Computed values

| Crystal | Space group | expt. | Functional | Volume per atom [Å³/atom] |
|---|---|---|---|---|
| bcc W | - | volume 15.85 Å³/atom (diffraction) | PBEsol | 16 |
| cubic Ag₄BaY | F4̄3m, cubic | - | r²SCAN-L | 24 |
| tetragonal MnNi₂Sb | P4/mmm, tetragonal | MnNi2Sb (Fm-3m): volume 13.50 Å³/atom (diffraction) | PET-OMat-S (machine-learned potential) | 14 |
| orthorhombic Pd₂Ru₃Sc₆ | Immm, orthorhombic | - | PBEsol | 18 |